Calculated properties

We ran PBEsol on monoclinic ordered GaP0.5As0.5 [Cm, monoclinic] ([100] axis strained uniaxially by +3%) and found that its lattice constant a is 15.00 Å, its lattice constant b is 3.895 Å, its lattice constant c is 9.265 Å, its density is 4.697 g/cm³, its mean distance to the nearest neighbour is 2.387 Å and its shortest distance from P to its first shell of neighbours is 2.361 Å.
When trigonal ordered Cd0.5Zn0.5Se [P3m1, trigonal] (+1% biaxial strain parallel to (0001)) is calculated with PET-MAD-S 1.6 (machine-learned potential), the volume is 26.0 Å³/atom.
When orthorhombic BNbO4 [Cmmm, orthorhombic] (at the lattice parameters of BVO4) is calculated with rev-vdW-DF2 (remark: without LO-TO splitting), the highest zone-center phonon is 1004 cm-1.
When rhombohedral ScBi2AlO6 [R3, rhombohedral] is calculated with LAK, the electron effective mass is 0.55 m_e.
We ran PW91 on monoclinic MgCdZn2O4 [Cm, monoclinic] ([010] axis strained uniaxially by -1.5%) and found that its energy relative to the unstrained cell is 0.946 meV/atom and its uniaxial stress, positive in tension is -1.388 GPa.
When hexagonal Nb2CGe [P63/mmc, hexagonal] (at the lattice parameters of Nb2CSn) is calculated with PET-OMat-S (machine-learned potential), the lowest optical phonon at the zone centre (negative if imaginary) is 57.91 cm⁻¹.
When monoclinic CsInS3 [P21/c, monoclinic] is calculated with HSE06@PBE, the theoretical smallest direct gap is 3.132 eV.
When tetragonal germanium oxide (P = 4 GPa) is calculated with LDA, the lattice constant a is 4.356 Å, the lattice constant c is 2.864 Å, the density is 6.395 g/cm³, the mean distance to the nearest neighbour is 1.868 Å, the shortest distance from O to its first shell of neighbours is 1.868 Å and the longest distance from O to its first shell of neighbours is 1.880 Å. Experimentally, GeO2 (rutile, P42/mnm) at ambient pressure has a = 4.394, c = 2.852 Å and a density of 6.26 g/cm³ (X-ray).
When diamond-cubic Ge [Fd-3m] is calculated with GFN1-xTB (tight binding) (remark: without LO-TO splitting), the highest zone-center phonon is 229 cm-1. In the lab, it shows a highest zone-centre phonon of 301 cm⁻¹ (diamond type, Raman scattering).
We ran r²SCAN+rVV10 on a two-dimensional (2D) nanosheet of Hf2ZrS2Se4 (in-plane uniaxial ε = +1.5%, ⊥ shortest lattice translation) (remark: doubtful) and found that its electron effective mass is 0.44 m_e.
When cubic BaZrO3 [Pm-3m] is calculated with r2SCAN, the theoretical band gap is 3.80 eV. As measured, it has a band gap of 4.93 eV (powder, diffuse reflectance).
We ran revPBE on Cs2InAlH6 [Fm-3m] and found that its theoretical smallest direct gap is 1.669 eV.
We ran PBE+D3(BJ) on trigonal CuSb2GaS5 [P3m1, trigonal] and found that its volume is 19.8 Å³/atom.
We ran PBE on ScInN2 [R-3m] and found that its electron effective mass is 0.71 m_e.
When orthorhombic ZnBi [Pbca, orthorhombic] (+0.8% biaxial strain parallel to (001)) is calculated with LDA, the density of states within about 0.4 eV of the Fermi level is 0.138 states/eV per atom.
We ran PBEsol on tetragonal Fe6GaSi [P4/mmm, tetragonal] (P = 10 GPa) and found that its density of states within about 0.2 eV of the Fermi level is 0.692 states/eV per atom, its spin polarisation near the Fermi level is -30.95 % and its largest spin moment on one atom is 2.223 μB.
When trigonal In3NPAs [P3m1, trigonal] is calculated with PBEsol, the lattice constant a is 3.981 Å, the lattice constant c is 9.940 Å, the density is 5.652 g/cm³ and the mean distance to the nearest neighbour is 2.368 Å.
When orthorhombic InGa2P3 [Cmc21, orthorhombic] ([100] axis strained uniaxially by -1%) is calculated with HSE06@PBE, the theoretical band gap is 1.78 eV.
We ran PBEsol on rhombohedral SrZrPd2Bi2 [R3m, rhombohedral] ([1-100] axis strained uniaxially by +1%) and found that its lattice constant c is 23.83 Å, its density is 8.998 g/cm³, its mean distance to the nearest neighbour is 2.757 Å, its shortest distance from Pd to its first shell of neighbours is 2.601 Å, its longest distance from Pd to its first shell of neighbours is 3.122 Å and its mean transverse strain is -0.328 %.
We ran LAK on cubic PdPt [Fd-3m, cubic] (remark: doubtful: it includes the strain energy of another functional's geometry) and found that its energy relative to the R-3m order is 1.801 meV/atom.
We ran WC on hexagonal diamond elemental silicon [P63/mmc, hexagonal] and found that its bulk modulus is 94 GPa. As measured, Si (diamond, Fd-3m) has a bulk modulus of 98 GPa.
We ran GFN1-xTB (tight binding) on wurtzite beryllium telluride (-0.75% biaxial strain parallel to (0001)) and found that its volume is 21.2 Å³/atom.
We ran HSE06@PBE on rhombohedral InTe (indium(II) telluride) [R3m, rhombohedral] and found that its theoretical smallest direct gap is 0.664 eV. Experiment gives InTe (I4/mcm) a band gap of 0.22 eV (polycrystal, optical absorption).
We ran PBE on Nb2O5 [I4/mmm] and found that its theoretical band gap is 1.06 eV. When Nb2O5 (phase not stated) is measured, the band gap is 3.48 eV.